DFT results

PET-MAD-S 1.6 (machine-learned potential) predicts that Ca2AgBiSe4 in P2/m has a mean atomic volume of 25.9 Å^3/atom.
PBEsol gives PbMgSn2S4 in Cmmm a mean atomic volume of 22.6 Å^3/atom.
HSE06 predicts that K2NiH4 in I4/mmm (+0.75% shear strain between [001] and [100]) has a calculated min. direct gap of 3.149 eV, an E_strain of 0.028 meV per atom and a shear stress of 0.056 GPa.
HSE06 gives tetragonal Mo2B a density of states within about 0.2 eV of the Fermi energy of 0.497 states/eV per atom.
r²SCAN+rVV10 predicts that Ge3Pb2C3 in P-6m2 (remark: doubtful: two programs disagree under rev-vdW-DF2) has a lattice constant c of 14.07 Å.
r2SCAN gives Cu2MgSnSTe3 in Cm a calculated energy gap of 0.41 eV.
r²SCAN+SOC predicts that Rh4CoSi2 in R-3m (++− spin pattern) has a maximum site-projected spin moment of 1.907 μB and a maximum absolute m_orb over all atomic sites of 0.098 μB.
r²SCAN+SOC gives Ta6CrOsRu4 in Immm (at 3 GPa) a density of states within about 0.4 eV of the Fermi energy of 0.807 states/eV per atom.
r2SCAN gives Ta3WAl12 in Immm (+3% biaxial strain in the (001) plane) a longest center-to-vertex distance in the Al coordination polyhedron of 2.923 Å and a (001) out-of-plane strain of -0.851 %.
PBEsol predicts that Ru6Al5Ge in Cmmm has a mean atomic volume of 13.2 Å^3/atom.
Experiment gives unstrained TlNiF3 (6H, P63/mmc) a saturation moment per atom of 0.084 μB (77 K). Hartree-Fock gives cubic perovskite TlNiF3 in Pm-3m ((110) in-plane biaxial strain of +2%) a magnetic moment of 0.00 μB/atom.
MACE-MPA-0 (machine-learned potential) gives Hg3ZnSe4 in Amm2 a bulk modulus of 42 GPa.
PBEsol gives InGaAs2 in P3m1 (remark: without LO-TO splitting) an ω_max(Γ) of 244 cm^-1.
r²SCAN+SOC gives CsUAgS3 in Cmcm a density of states within about 0.4 eV of the Fermi energy of 0.347 states/eV per atom, a maximum site-projected spin moment of 1.965 μB and a maximum absolute m_orb over all atomic sites of 0.980 μB.
LDA gives TiNbNiSi3 in Amm2 a density of states within about 0.2 eV of the Fermi energy of 0.629 states/eV per atom.
LDA predicts that RbBiSTe in R3m has a formation enthalpy of -0.81 eV atom⁻¹.
r2SCAN gives Nb2V2Si3 in C2/m a formation enthalpy of -0.38 eV atom⁻¹.
GW (G₀W₀@r²SCAN) predicts that WMo3Se8 in P-6m2 has a calculated energy gap of 1.30 eV.
r²SCAN+D3(BJ) predicts that C4H20Cl6Ir2O6 in P-1 ((001) in-plane biaxial strain of -1.6%) (remark: doubtful) has a m_e* of 4.08 m0.
PBEsol gives ZnV2O6 in Amm2 a lowest zone-center optical phonon frequency (negative if imaginary) of 45.59 cm^-1, a mean high-frequency relative permittivity of 4.138 and a directionally averaged long-wavelength refractive index of 2.034.
HSE06 predicts that Zr2CrAu in P4/mmm (in the unit cell of Zr2MoAu) has a calculated energy gap of 0.00 eV.
rev-vdW-DF2 predicts that Li2IrBr2Cl4 in P-1 ((001) in-plane biaxial strain of -1%) has a density of states within about 0.2 eV of the Fermi energy of 0.790 states/eV per atom, an E_strain of 0.988 meV per atom and an average in-plane normal stress (+ tensile, − compressive) of -0.601 GPa.
PBEsol predicts that PtAg in Fd-3m has a mean atomic volume of 15.6 Å^3/atom.
In the lab, PtMn (P4/mmm) shows a band gap of 0 eV (metallic, no gap). MS-PBEl gives PtMn in P4/mmm a calculated energy gap of 0.00 eV.
r2SCAN predicts that YNbSe4 in C2/c has a mean first-shell distance at the Se site of 2.538 Å.
r²SCAN+D3(BJ) gives As2S2Te in R3m a harmonic mean of the directional hole effective masses of 0.412 m0.
r2SCAN gives MnZn2WO6 in P1 (parallel spin alignment) a maximum site-projected spin moment of 4.393 μB.
LDA (VWN) gives TiS2 in Pa-3 (remark: doubtful: it includes the strain energy of another functional's geometry) an E − E_1T of 287.9 meV per atom.
TPSS gives MnFePtNi in Pmmm (at 3 GPa) a mean atomic volume of 12.4 Å^3/atom.
MACE-MPA-0 (machine-learned potential) predicts that TiAlO3 in R-3 (+1.5% biaxial (0001) strain at constant perpendicular cell length) has an E_strain of 6.639 meV per atom and an average in-plane normal stress (+ tensile, − compressive) of 7.062 GPa.
PBEsol predicts that TaNbTi4Mo2 in P-4m2 has a formation enthalpy of -0.03 eV atom⁻¹.
r²SCAN+SOC gives Fr4CaP2 in R-3m a density of states within about 0.2 eV of the Fermi energy of 0.682 states/eV per atom.